First-principles data

| crystal | symmetry | case | expt. | functional | remark | result |
|---|---|---|---|---|---|---|
| tetragonal PbCs2GeBr6 | P4/mmm, tetragonal | - | - | PET-OMat-S (machine-learned potential) | - | cell volume per atom 39.6 Å3/atom |
| tetragonal WGeSi | I4mm, tetragonal | +1.5% biaxial strain in the (001) plane | - | SevenNet-l3i5 (machine-learned potential) | without LO-TO splitting | highest Γ-point phonon frequency 400 cm^-1 |
| Ag4Cr3AlO8 | C2/m | - | - | r2SCAN | - | maximum atom-resolved spin moment 2.870 μ_B |
| hexagonal WC | P6_3/mmc, hexagonal | at 10 GPa | WC (hexagonal, P-6m2) at ambient pressure: density = 15.55 g/cm³ (theoretical density) | PBE | - | a 2.889 Å; cell length c 5.719 Å; theoretical density 15.74 g/cm3; ⟨dNN⟩ 2.197 Å; average distance from the W site to its 6 nearest neighbors 2.197 Å |
| monoclinic GeSiO4 | P2_1/c, monoclinic | +2.25% uniaxial strain along [001] | - | PET-MAD-S 1.6+D3(BJ) (machine-learned potential) | - | strain-induced change in total energy 4.659 meV per atom; applied uniaxial stress (σ > 0 for tension) 7.801 GPa |
| tetragonal Ir9NbTaTi | P4mm, tetragonal | - | - | PBE | - | theoretical density 19.04 g/cm3; ⟨dNN⟩ 2.754 Å; a 3.908 Å; cell length c 11.71 Å; average distance from the Ir site to its 12 nearest neighbors 2.763 Å |
| trigonal Pt2SnS6 | P-3m1, trigonal | +1% biaxial strain in the (0001) plane | - | HSE06 | - | calculated Eg 0.81 eV |
| orthorhombic AlOI | Pmmn, orthorhombic | - | - | PBE+D3(BJ) | - | polycrystalline shear modulus in the Voigt-Reuss-Hill approximation 31.71 GPa; Young's modulus (Voigt–Reuss–Hill average) 77.95 GPa; νH 0.229 |
| Ta2WC3 | I4/mmm | - | - | PBE | - | E_f -0.36 eV/atom |
| cubic W2MoTa | F-43m, cubic | - | - | r2SCAN | - | softest optical mode frequency at q = 0 (negative if unstable) 171.5 cm^-1 |
| orthorhombic VNb3CN3 | Pmm2, orthorhombic | +2% uniaxial strain along [010] | - | PBE | - | cell volume per atom 10.6 Å3/atom |
| orthorhombic Sn2Mg3CdO8 | Imm2, orthorhombic | +2.25% shear strain between [010] and [100] | - | PBEsol | doubtful | hole eff. mass (directional harmonic avg.) 2.331 mₑ |
| monoclinic LaAs3O8 | Cm, monoclinic | - | - | WC | - | electron effective mass m* 1.35 mₑ |
| HfSi2 | Fddd | - | - | PBE | - | density of states within about 0.2 eV of the Fermi energy 0.304 states/eV per atom |
| tetragonal Sc2AsPO8 | I-4m2, tetragonal | - | - | SevenNet-0+D3(BJ) (machine-learned potential) | - | C44 69.08 GPa; νH 0.311; longitudinal wave velocity of the polycrystalline aggregate 7.812 km s⁻¹; transverse acoustic velocity vT in polycrystalline form 4.095 km s⁻¹; Debye characteristic temperature from elastic data 610.1 K |
| rhombohedral AlLaO3 | R-3c, rhombohedral | -1% biaxial strain in the (0001) plane | unstrained AlLaO3 (R-3c): volume = 11.05 Å³/atom (diffraction) | PBEsol | - | cell volume per atom 10.6 Å3/atom |